As$_{4}$B$_{3}$Ga$_{3}$Sb$_{2}$ (P3m1, trigonal)
functional: DFT (r2SCAN)
volume: 19.7 Å³/atom

AgS$_{2}$V (R3m, rhombohedral)
functional: DFT (PBEsol)
volume: 15.6 Å³/atom

CdRh$_{7}$ (Fm-3m, cubic)
functional: DFT (r2SCAN)
volume: 14.4 Å³/atom

ordered Cd$_{0.25}$Hg$_{0.25}$Zn$_{0.5}$S (Fmm2, orthorhombic)
functional: PET-OMAD-S (machine-learned potential)
volume: 21.9 Å³/atom

SO2 (Aea2)
functional: HSE06+D3
volume: 19.0 Å³/atom
experimental value: volume 18.45 Å³/atom (143 K, diffraction)

C$_{5}$H$_{7}$N$_{11}$O$_{6}$ (P-1, triclinic), at p = 4 GPa
functional: SCAN+rVV10
volume: 8.3 Å³/atom
experimental value: C5H7N11O6 (P-1) at ambient pressure: volume 9.97 Å³/atom (150 K, diffraction)

LaN$_{2}$OTa (Fmmm, orthorhombic), +1% (100) biaxial strain
functional: PET-OMAD-S (machine-learned potential)
volume: 13.2 Å³/atom

AlBNSb (P3m1, trigonal)
functional: r²SCAN+rVV10
volume: 14.9 Å³/atom

YAgPb (P63/mmc)
functional: r²SCAN+rVV10
volume: 24.3 Å³/atom

ordered Mg$_{0.4}$Cd$_{0.6}$S$_{0.6}$Se$_{0.4}$ (Imm2, orthorhombic), uniaxial strain ∥ [001]: -0.5%
functional: hybrid DFT (HSE06)
volume: 25.6 Å³/atom

Co$_{2}$Mo$_{3}$Pt$_{2}$Ta (Fmm2, orthorhombic)
functional: DFT (r2SCAN)
volume: 14.3 Å³/atom

Fe6C3N2 (R-3m)
functional: DFT (PBEsol)
volume: 8.9 Å³/atom

C$_{6}$Cl$_{4}$Ru$_{2}$S$_{6}$ (C2/m, monoclinic), at p = 2 GPa
functional: r²SCAN+rVV10
volume: 23.0 Å³/atom

Ag5Zn4Al (P4/mmm)
functional: DFT (PBEsol)
volume: 15.3 Å³/atom

Hf$_{2}$Se$_{4}$Te$_{2}$Ti (Cm, monoclinic)
functional: rev-vdW-DF2
volume: 25.7 Å³/atom

PbPt$_{7}$ (Fm-3m, cubic), +2% (110) biaxial strain
functional: EAM (force field)
volume: 16.8 Å³/atom